hexagonal Mg2LaCuP3 (space group P63/mmc, #194) by HSE06 -> bulk modulus 69 GPa
WNi2Au (space group P4/mmm), on the lattice of WNi2Cu by r2SCAN -> resistivity times mean free path, ρλ (in the basal plane) 7.260 10⁻¹⁶ Ω m², resistivity times mean free path, ρλ (along c) 10.47 10⁻¹⁶ Ω m²
tetragonal MgNbGa2 (space group P4/mmm, #123) by SOGGA (remark: without LO-TO splitting) -> highest zone-center phonon frequency 325 cm-1
monoclinic In3AlN3Sb (space group Cm, #8) by rev-vdW-DF2 (remark: doubtful: it includes the strain energy of another functional's geometry) -> formation energy -0.05 eV/atom
Cr3Si-type Nb3Rh, biaxial ε_∥ = +1.5%, (001) plane by r2SCAN-L -> volume 17.5 Å³/atom; vs measured: unstrained Nb3Rh (Pm-3n): volume = 16.73 Å³/atom (diffraction)
orthorhombic Hf2PdSi2 (space group Immm, #71), P = 1.5 GPa by PBEsol -> lowest optical phonon at the zone centre (negative if imaginary) 118.0 cm⁻¹
Y2Fe2Ga (space group Immm) by PBEsol -> formation energy -0.23 eV/atom
orthorhombic Ga3BP3Sb (space group Amm2, #38) by PET-OMat-S (machine-learned potential) -> volume 20.3 Å³/atom
tetragonal Sc4HfCu (space group P4/mmm, #123) by PET-OMat-S (machine-learned potential) -> formation energy -0.05 eV/atom
hexagonal Al2InP3 (space group P6322, #182) by HSE06 -> density of states within about 0.4 eV of the Fermi level 0.242 states/eV per atom
BaSnO3 (space group C2/m) by PBEsol -> static dielectric constant 13.9; vs measured: BaSnO3 (perovskite, Pm-3m): static permittivity = 18 (298 K)
cubic Lu3TlC (space group Pm-3m, #221), fixed La3TlC cell by rev-vdW-DF2 (remark: without LO-TO splitting) -> highest zone-center phonon frequency 226 cm-1
tetragonal Ba3Lu2O7 (space group I4/mmm, #139), biaxial ε_∥ = +1%, (110) plane by r2SCAN -> calculated band gap 0.00 eV
tetragonal CoGa2Se4 (space group I-42m, #121), fixed MnGa2Se4 cell by PBEsol -> calculated band gap 0.23 eV
Si2TiS3Se3 (space group P3m1) by r2SCAN+D3(BJ) (remark: without LO-TO splitting) -> highest zone-center phonon frequency 530 cm-1
tetragonal Sc3Ru2Al (space group P4/mmm, #123) by PET-OMat-S (machine-learned potential) -> lowest optical phonon at the zone centre (negative if imaginary) 104.3 cm⁻¹
cubic Ti2CoIn (space group F-43m, #216) by LDA -> formation energy -0.11 eV/atom
tetragonal ordered Ga0.2Al0.8P0.4As0.6 (space group I-4m2, #119), ε_[110] = -0.75%, uniaxial by HISS -> calculated band gap 2.37 eV
tetragonal ordered In0.5Al0.5N (space group P-4m2, #115), P = 1.5 GPa by PBEsol+D3 -> volume 12.7 Å³/atom
trigonal Ca2MgO3 (space group P-3m1, #164) by r2SCAN -> static dielectric constant 13.7
orthorhombic Ca3MnCuO5 (space group Imm2, #44) by MS1 -> volume 12.5 Å³/atom
monoclinic CoInO4 (space group P21/c, #14) by r2SCAN -> density 6.216 g/cm³, mean distance to the nearest neighbour 1.874 Å, lattice constant a 5.434 Å, lattice constant b 4.687 Å, lattice constant c 5.251 Å, β of the conventional cell 108.2 °
RbKNa2Se2 (space group P4mm) by DD-r2SCANH -> calculated band gap 4.12 eV
monoclinic ordered Na0.5Li0.5KS (space group C2, #5) by PBEsol -> mean distance from the K site to its first shell of neighbours 3.083 Å